Within PBEsol, the Hf-Pd-In compound HfPdIn [Cmcm, #63] is found to have a volume of 18.6 Å³ per atom.
Within rVV10, Al4SeS5 [Cm, #8] is found to have a volume of 20.7 Å³ per atom.
TiVC (titanium vanadium carbide) [P21/m, #11] was studied in PBEsol, where its volume equals 11.6 Å³ per atom.
BaNi2P2 (barium nickel phosphide) [I4/mmm, #139] was studied in optPBE-vdW, where its volume equals 18.8 Å³ per atom.
Within PBEsol, the Ti-Ag-In compound TiAg2In [P4mm, #99] is found to have a volume of 17.6 Å³ per atom.
Fe2CrCSn [P4/mmm, #123] (uniaxial strain ∥ [001]: +1.5%) was studied in PET-OMat-S (machine-learned potential), where its volume equals 11.9 Å³ per atom.
FrNS3 [R3m, #160] was studied in PET-MAD-S 1.6 (machine-learned potential), where its volume equals 30.4 Å³ per atom.
MnCd3Se4 (manganese cadmium selenide) [P-42m, #111] was studied in PBEsol (remark: doubtful: two programs disagree under PBEsol), where its volume equals 27.0 Å³ per atom.
Cs2AgAuTe2 [Amm2] was studied in rev-vdW-DF2, where its volume equals 37.7 Å³ per atom.
Within PBEsol, the Nb-Ir compound NbIr [P4/mmm, #123] ((110)-plane biaxial strain: -1.6%) is found to have a volume of 15.4 Å³ per atom. Experiment gives unstrained NbIr (P4/mmm) a volume of 15.67 Å³/atom (diffraction).
Within vdW-DF-cx, the Au-Zn compound Au3Zn [P4/mmm, #123] is found to have a volume of 16.3 Å³ per atom. Experimentally, Au3Zn (Cmce) has a volume of 16.26 Å³/atom (diffraction).
Within HSE06, Z phase (NbCrN) (uniaxial strain ∥ [001]: -2%) is found to have a volume of 10.7 Å³ per atom. When unstrained NbCrN (P4/nmm) is measured, the volume is 11.36 Å³/atom (diffraction).
Cd6Hg2Se5Te3 [P3m1, #156] was studied in r2SCAN, where its volume equals 31.3 Å³ per atom.
La6Pb3O2 (lanthanum lead oxide) [I4/mmm, #139] was studied in r²SCAN+rVV10, where its volume equals 29.3 Å³ per atom.
Within PET-OMAD-S (machine-learned potential), Sn2Si2CGe3 [Cm, #8] is found to have a volume of 21.3 Å³ per atom.
Within r2SCAN, the Ta-Cu compound Ta3Cu [Cmmm, #65] is found to have a volume of 16.5 Å³ per atom.